Simulation summary

orthorhombic FeCoPt (100) (Imm2), slab thickness = 5.3 Å; DFT-PBEsol; calculated bandgap: 0.0 eV
monoclinic Ga2Al2As3P (Pm); SCAN; calculated bandgap: 1.5 eV
orthorhombic Ag3PS4 (100) (Pmn2_1), slab thickness = 7.5 Å; PBE0@PBE; calculated bandgap: 3.9 eV [measured: bulk Ag3PS4 (Pmn21): band gap 2.43 eV (powder, diffuse reflectance)]
SnBiSbTe4, isolated sheet; DFT-r2SCAN; calculated bandgap: 0.9 eV
trigonal MgI2O6 (P3), isolated sheet, thickness 1 layer; HSEsol; calculated bandgap: 4.2 eV
monoclinic V2WO8 (P2); LAK; calculated bandgap: 1.4 eV
Cu3Au-type ZrIr3 (111), slab thickness = 6.9 Å; DFT (LDA); calculated bandgap: 0.0 eV
In4AlGa3Se4Te4, sheet; PBE0@PBE; calculated bandgap: 1.8 eV
chalcopyrite AgInS2 (I-42d), (110) surface, 4.2 Å film; HSE06@PBE; calculated bandgap: 3.0 eV [measured: bulk AgInS2 (tetragonal chalcopyrite, I-42d): band gap 1.87 eV]
monoclinic HfTiMo2C4 (010) (C2/m), slab thickness = 6.2 Å; DFT-PBE; calculated bandgap: 0.0 eV
PbSi2Ge3 (P3m1), (11-20) surface, 8.3 Å film; DFT-PBEsol (remark: doubtful: the gap is so narrow that the bands may be crossed or inverted); calculated bandgap: 0.1 eV
Bi3SbTe6 (Pm), sheet, 2 layers; PBEsol+D3(BJ); calculated bandgap: 0.5 eV
tetragonal ordered Si0.5Ge0.5C (100) (P-4m2), 4.7 Å thick hydrogen-passivated film; SCAN; calculated bandgap: 3.0 eV
B1 PbTe (110), slab thickness = 6.8 Å; DFT-PBEsol; calculated bandgap: 0.0 eV [measured: bulk PbTe (rock salt, Fm-3m): band gap 0.31 eV (300 K)]
monoclinic KAgO2 (P2_1/c); DFT-PBEsol; calculated bandgap: 0.5 eV
rhombohedral Li2TaNbO6 (11-20) (R-3), slab thickness = 10.3 Å; HSE06@PBE; calculated bandgap: 5.1 eV